Calculated properties

At the HSE level, the bismuth scandium oxide Bi3ScO6 (space group R-3) shows a computed Eg^dir of 3.71 eV, a computed electronic band gap Eg with SOC included of 3.35 eV, a density ρ of 7.88 g/cm^3 and an E_hull (compound itself excluded from the hull) of 62 meV atom⁻¹.
According to r²SCAN+rVV10, CaSn(BO3)2 (space group R-3) has a density ρ of 4.21 g/cm^3, an E_hull (compound itself excluded from the hull) of -15 meV atom⁻¹ and a cohesive energy of 6.22 eV per atom. Experimentally, it has a density of 4.2 g/cm³ (nordenskiöldine).
At the GGA-PBEsol level, Ti2InN (space group P63/mmc) shows a weighted surface energy of the Wulff shape of 1.798 J m-2, an area fraction of the dominant facet family in the Wulff shape of 41 %, a Wulff shape flatness of 1, an elongation ratio of the Wulff shape of 1.23, a sphericity (Wulff construction) of 0.93 and a 5 nm particle formation energy of -1.011 eV per atom.
At the r²SCAN level, the (30-31) surface plane of Ba-Pt-Au compound BaPt3Au2 (space group P6/mmm) shows a specific surface energy of 1.25 J m-2.
At the r²SCAN level, Hf4CN (space group Imma) shows a density ρ of 12.95 g/cm^3, an E_hull (compound itself excluded from the hull) of 51 meV atom⁻¹, a cohesive energy of 7.40 eV per atom and a DOS(EF) of 0.60 per eV per atom.
According to r²SCAN+rVV10, beta-ZnP2 (space group P21/c) has a volume of 19.4 Å³ per atom. Measurements on ZnP2 (P43212) find a volume of 19.82 Å³/atom (diffraction).
At the r²SCAN level, SrCaYBiO6 (space group P21) shows a density ρ of 6.05 g/cm^3, an E_hull (compound itself excluded from the hull) of 3 meV atom⁻¹ and a cohesive energy of 5.40 eV per atom.
According to r²SCAN+rVV10, the scandium hafnium nitride Sc4HfN4 (space group I4/m) has a compression modulus of 183 GPa.
According to r²SCAN+rVV10, GdCl2 (space group P63/mmc) has a density ρ of 4.87 g/cm^3, an E_hull (compound itself excluded from the hull) of -15 meV atom⁻¹ and a cohesive energy of 4.73 eV per atom.
According to r²SCAN, fergusonite YNbO4 (space group C2/c) has an elongation ratio of the Wulff shape of 1.08, a Wulff shape flatness of 1.37, an area fraction of the dominant facet family in the Wulff shape of 30 %, a weighted surface energy of the Wulff shape of 1.08 J m-2, a 5 nm particle formation energy of -3.353 eV per atom and a sphericity (Wulff construction) of 0.91.
According to r²SCAN+U, PbNi8Co3(PO4)8 (space group P1) (remark: the magnetic order is undecided) has a net spin moment of 0.10 μ_B/atom.
According to r²SCAN+rVV10, the (100) surface plane of BeCN2 (space group I-4m2) has an EA (semi-local DFT) of 2.24 eV and a semilocal ionisation potential IP = E_vac − EV of 6.31 eV.